* PtCuAl in Imm2: optB86b-vdW mean density of states in a window of roughly ±0.2 eV centred on EF 0.291 states/eV per atom, Fermi-surface average of vF 9.229 10⁵ m/s
* L12 TiAl3 in Pm-3m: r2SCAN mean density of states in a window of roughly ±0.2 eV centred on EF 0.550 states/eV per atom, Fermi-surface average of vF 5.427 10⁵ m/s, arithmetic mean of the Voigt and Reuss shear moduli 79.29 GPa, E_Hill 193.9 GPa, energy per atom referenced to the I4/mmm structure 22.39 meV atom⁻¹, Poisson's ratio (Voigt–Reuss–Hill average) 0.223; vs expt.: TiAl3 (I4/mmm): Young's modulus = 217 GPa; TiAl3 (tI8, I4/mmm): shear modulus = 93 GPa (polycrystal, average of single-crystal constants); TiAl3 (I4/mmm): Poisson's ratio = 0.196 (ultrasonic pulse echo)
* CuHf2P3 in P-4m2: LDA mean density of states in a window of roughly ±0.2 eV centred on EF 0.353 states/eV per atom
* NiZn₂Si in I4̄m2: PBEsol mean density of states in a window of roughly ±0.2 eV centred on EF 0.487 states/eV per atom, Fermi-surface average of vF 5.794 10⁵ m/s
* ε-Ag₃Sn, ε_[010] = -1.5%, uniaxial: rev-vdW-DF2 (remark: doubtful) mean density of states in a window of roughly ±0.2 eV centred on EF 0.271 states/eV per atom
* SnIn in C2/m, on the lattice of AgIn: r2SCAN-L mean density of states in a window of roughly ±0.2 eV centred on EF 0.475 states/eV per atom, Fermi-surface average of vF 14.06 10⁵ m/s
* IrGe in P6₃/mmc: LDA mean density of states in a window of roughly ±0.2 eV centred on EF 0.351 states/eV per atom, Fermi-surface average of vF 8.476 10⁵ m/s, arithmetic mean of the Voigt and Reuss shear moduli 76.21 GPa, E_Hill 205.1 GPa, C11 265.7 GPa, C12 193.5 GPa
* W₂B in I4/mcm, ε_[100] = +4.5%, uniaxial: PBEsol mean density of states in a window of roughly ±0.2 eV centred on EF 0.577 states/eV per atom, strain-induced change in total energy 30.11 meV atom⁻¹, applied uniaxial stress (σ > 0 for tension) 16.92 GPa
* orthorhombic PtSi in Pnma, -1.5% biaxial strain in the (100) plane: HSE06 mean density of states in a window of roughly ±0.2 eV centred on EF 0.197 states/eV per atom, strain-induced change in total energy 7.729 meV atom⁻¹, average in-plane stress (tensile positive) -5.484 GPa
* Mg₃RhAg₂ in P4/mmm: HSE06 mean density of states in a window of roughly ±0.2 eV centred on EF 0.226 states/eV per atom
* La₄Pt in P2/m: PBEsol mean density of states in a window of roughly ±0.2 eV centred on EF 1.387 states/eV per atom, arithmetic mean of the Voigt and Reuss shear moduli 8.53 GPa, E_Hill 23.19 GPa, Poisson's ratio (Voigt–Reuss–Hill average) 0.359, longitudinal sound speed in the polycrystalline material 2.268 km s⁻¹, transverse elastic wave velocity in the polycrystal 1.062 km s⁻¹
* Co₂Ge₂Si in P3̄m1: MS2 mean density of states in a window of roughly ±0.2 eV centred on EF 0.456 states/eV per atom
* MnPd₂Cu in Fm3̄m: r2SCAN+rVV10 mean density of states in a window of roughly ±0.2 eV centred on EF 0.204 states/eV per atom, Fermi-surface average of vF 8.578 10⁵ m/s, spin polarisation of the electronic states near the Fermi level -5.25 %, maximum local spin moment 4.194 μ_B
* Ta₅Mo in P3̄m1: HSE06 mean density of states in a window of roughly ±0.2 eV centred on EF 0.802 states/eV per atom, arithmetic mean of the Voigt and Reuss shear moduli 71.31 GPa, E_Hill 192.5 GPa, C11 303.2 GPa, C12 179.6 GPa, C13 164.2 GPa
* Y₄Te₃ in R3̄m: HSE06 mean density of states in a window of roughly ±0.2 eV centred on EF 0.488 states/eV per atom
* CoMn3Ni4 in P4/mmm: WC (remark: not the ground state) mean density of states in a window of roughly ±0.2 eV centred on EF 1.293 states/eV per atom, spin polarisation of the electronic states near the Fermi level 13.81 %, maximum local spin moment 1.843 μ_B
* Ti₅Si in R32: HSE06 mean density of states in a window of roughly ±0.2 eV centred on EF 0.465 states/eV per atom
* Hf₃N in R3̄c: HSE06 mean density of states in a window of roughly ±0.2 eV centred on EF 0.502 states/eV per atom
* SrPbCu₂Sb₂ in P3̄m1: MS2 mean density of states in a window of roughly ±0.2 eV centred on EF 0.200 states/eV per atom
* L12 CoPt₃: vdW-DF mean density of states in a window of roughly ±0.2 eV centred on EF 1.519 states/eV per atom, Fermi-surface average of vF 2.684 10⁵ m/s, spin polarisation of the electronic states near the Fermi level -49.41 %, maximum local spin moment 2.030 μ_B; vs expt.: ordered moment = 1.64 μB (L1_2 ordered, for Co, bulk, chemically ordered, polarized neutron scattering)
* HfFe₅ in F4̄3m, pressure: 2.5 GPa: LDA mean density of states in a window of roughly ±0.2 eV centred on EF 1.317 states/eV per atom, spin polarisation of the electronic states near the Fermi level -33.96 %, maximum local spin moment 2.555 μ_B
* SrAuPtSi₂ in I4̄m2: HSE12s+SOC mean density of states in a window of roughly ±0.2 eV centred on EF 0.368 states/eV per atom
* ordered W₀.₅Mo₀.₅ in Fd3̄m: HSE06 mean density of states in a window of roughly ±0.2 eV centred on EF 0.341 states/eV per atom
* Mg₄Pt₃AuGa₂ in C2: PBEsol mean density of states in a window of roughly ±0.2 eV centred on EF 0.321 states/eV per atom